First-principles data

At the DFT-PBE level, CoWP (Pnma, #62) shows an atomic volume of 12.2 A^3/atom. According to DFT-HSE06, a sheet of Mg2SiSe6S (-1.5% biaxial strain in its plane) (remark: doubtful: the cells may differ in a second way, such as a distortion that only some of them made, so their differences needn't come from the stated change) has a VBM depth below vacuum of 6.55 eV. At the PET-OMAD-S (machine-learned potential) level, In4Al2P5Sb (Pm, #6) shows a heat of formation of -0.26 eV per atom. At the PET-OMat-S (machine-learned potential) level, BaTiGa4 (P6/mmm, #191) shows an elastic constant C44 of 38.08 GPa, a Poisson's ratio (Voigt–Reuss–Hill average) of 0.289, a polycrystalline P-wave velocity of 3.893 km s⁻¹, a transverse acoustic velocity v_T in polycrystalline form of 2.122 km s⁻¹ and a Debye characteristic temperature from elastic data of 250.8 K. According to DFT-PBEsol, a sheet of NiO has a DOS within ~0.2 eV of E_F of 0.703 states/eV per atom, a spin polarisation in the vicinity of the Fermi level of -37.79 % and a maximum local spin moment of 0.850 μB. At the PBEsol+D3(BJ) level, KF (Fm-3m) (+2.4% biaxial strain in the (001) plane, other dimensions held) (remark: without LO-TO splitting) shows a highest Γ-point phonon frequency of 209 cm^-1. Experimentally, unstrained KF (Fm-3m) has a highest zone-centre phonon of 185.8 cm⁻¹. According to DFT-PBE, CuAu-ordered GaSb0.5As0.5 (+1% equibiaxial strain in (001)) has a ΔE vs. the undeformed cell of 1.271 meV atom⁻¹ and an average in-plane stress (tensile positive) of 0.820 GPa. According to HSE06@PBE, monoclinic GaAlO3 (-2% equibiaxial strain in (001)) has a calculated smallest direct gap of 5.716 eV. Experimentally, GaAlO3 (alloy, R-3c) has a band gap of 6.45 eV (film, XPS energy-loss onset). At the revPBE+D3(BJ) level, rhombohedral Al4C3 (-1.2% [1-100] uniaxial strain) (remark: doubtful) shows an electron band mass of 0.33 m₀. At the SevenNet-0 (machine-learned potential) level, Co3Ni2Cu3Al8 (Pmm2) (at 5 GPa) shows an atomic volume of 12.0 A^3/atom. According to DFT-PBEsol, RuCo (P3m1, #156) (+2% equibiaxial strain in (0001)) has a DOS within ~0.2 eV of E_F of 1.093 states/eV per atom, a spin polarisation in the vicinity of the Fermi level of -3.35 %, a maximum local spin moment of 1.444 μB, a ΔE vs. the undeformed cell of 16.31 meV atom⁻¹ and an average in-plane stress (tensile positive) of 10.47 GPa. According to MACE-MPA-0 (machine-learned potential), ordered HfS0.5Se1.5 (C2, #5) has a wavenumber of the lowest-lying optical phonon at the Brillouin zone centre (negative if imaginary) of 32.47 cm^-1. At the DFT-PBEsol level, Y2TiAlO6 (Fm-3m, #225) shows a heat of formation of -3.19 eV per atom. According to DFT-PBE, Y2MnCoO6 (P-6m2, #187) (+2% equibiaxial strain in (11-20)) (remark: not the ground state) has a DOS within ~0.2 eV of E_F of 0.411 states/eV per atom, a spin polarisation in the vicinity of the Fermi level of -66.56 % and a maximum local spin moment of 3.613 μB. At the DFT (LDA) level, ordered Si1.5Ge1.5N4 (Pm, #6) (+0.5% equibiaxial strain in (001)) shows a hole effective mass (harmonic mean over directions) of 1.162 m₀. At the GFN1-xTB (tight binding) level, GaAlP2 (P3m1) shows an atomic volume of 21.9 A^3/atom. According to MACE-MPA-0 (machine-learned potential), Na9Ga4 (Cmcm) (+3% biaxial strain in the (001) plane, other dimensions held) has a ΔE vs. the undeformed cell of 5.610 meV atom⁻¹ and an average in-plane stress (tensile positive) of 1.024 GPa. At the DFT-PBE level, BaSrBi (Imm2, #44) (-1.2% equibiaxial strain in (100)) shows a calculated band gap of 0.00 eV. According to DFT-PBE, LiGaO2 (P4/mmm, #123) (remark: doubtful: it includes the strain energy of another functional's geometry) has a ΔE relative to the R-3m configuration of 182.6 meV atom⁻¹. According to DFT-PBE, TiVZn6 (P4/mmm) (+0.5% uniaxial strain along [110]) has an atomic volume of 14.5 A^3/atom. At the WC level, NaAgCl2 (R3m, #160) shows a heat of formation of -1.14 eV per atom. At the AM05 level, MnFe2Ni3 (P2/m, #10) (-0.75% equibiaxial strain in (001)) shows a net magnetic moment μ of 1.39 μ_B/atom. According to SevenNet-l3i5 (machine-learned potential), ordered Mg0.5Cd0.5Te (Cm, #8) has an atomic volume of 35.5 A^3/atom. At the PET-OMat-S (machine-learned potential) level, CrMnPGe (P3m1, #156) (remark: not the ground state) shows a heat of formation of -0.28 eV per atom. At the PBE+D3(BJ) level, CuSbF2I2 (P4mm, #99) shows an atomic volume of 22.4 A^3/atom. According to EAM (force field), Pt2NiCu (P-6m2, #187) has a wavenumber of the lowest-lying optical phonon at the Brillouin zone centre (negative if imaginary) of 46.25 cm^-1. According to DFT-PBEsol, cubic BaTiO3 (Pm-3m) (-2.4% biaxial strain in the (001) plane) has a wavenumber of the lowest-lying optical phonon at the Brillouin zone centre (negative if imaginary) of -235.1 cm^-1. At the PET-OMat-S (machine-learned potential) level, TaNb2Ru9 (Cmmm, #65) shows an atomic volume of 14.8 A^3/atom. At the GFN1-xTB (tight binding) level, Sn4Ge7Si (P3m1, #156) (applied [0001]–[11-20] shear of +0.75%) shows a ΔE vs. the undeformed cell of 0.085 meV atom⁻¹ and a stress in shear of 0.133 GPa. At the PET-MAD-S 1.6 (machine-learned potential) level, Ba2MgF6 (P-3m1, #164) shows a wavenumber of the lowest-lying optical phonon at the Brillouin zone centre (negative if imaginary) of -222.5 cm^-1. According to rSCAN, ordered Sn0.25Si0.25Ge0.5 (P3m1, #156) (P = 3 GPa) has a DOS within ~0.2 eV of E_F of 0.053 states/eV per atom. At the PBE0@PBE level, phenacite-type Ge3N4 (under biaxial strain of +1.5% in the (0001) plane, other dimensions fixed) shows a calculated band gap of 3.75 eV.